| formula | space group | case | theory | remark | result | expt. |
|---|---|---|---|---|---|---|
| KCd(CO$_{3}$)F | P$\bar{6}$c2 | - | r2SCAN | - | magnetic moment 0.00 μB/atom | - |
| bismuth sulfide | R$\bar{3}$c | - | r2SCAN+rVV10 | - | computed band gap 1.20 eV | Bi2S3 (orthorhombic, Pnma): band gap = 1.3 eV |
| Fe2CrO4 | Imma | - | r2SCAN | - | largest atomic moment 3.59 μB; magnetisation 0.46 T; size of the spin polarisation at Fermi level 45 %; lead of parallel spins over the best other order -156 meV per magnetic atom | Fe2CrO4 (Fd-3m): saturation moment per atom = 0.286 μB |
| KBiIn$_{2}$O$_{6}$ | C2/m | - | r2SCAN | - | volume 18.1 Å³/atom | - |
| NaBaAgC$_{4}$ | R3m | - | r2SCAN | - | density 2.76 g/cm³; cohesive energy 4.90 eV/atom | - |
| ZrSn$_{2}$O$_{6}$ | P4$_{2}$/mnm | - | r2SCAN+rVV10 | - | density 6.37 g/cm³; energy above competing phases 51 meV/atom; cohesive energy 5.85 eV/atom | - |
| ScPdAs | P$\bar{6}$2m | - | r2SCAN | - | bulk modulus 129 GPa | - |
| Ti$_{4}$VO$_{5}$ | C2/m | spin-restricted | r2SCAN | - | formation energy -2.65 eV/atom | - |
| α-magnesium bismuthide | P$\bar{3}$m1 | - | HSEsol | - | formation energy -0.34 eV/atom | formation enthalpy = -150 kJ/mol (298 K, thermochemical tables) |
| LuMgV2O6 | P21 | - | r2SCAN+U fit to orders, Monte Carlo | - | Curie temperature by the fit to orders 110 K | - |
| EuHPO$_{4}$ | P2$_{1}$/m | - | r2SCAN+rVV10 | the magnetic order is undecided | largest atomic moment 6.80 μB; magnetisation 0.98 T; lead of parallel spins over the best other order 0.0 meV per magnetic atom | - |
| RaNiMn$_{2}$O$_{6}$ | Cm | - | r2SCAN | - | formation energy -2.14 eV/atom | - |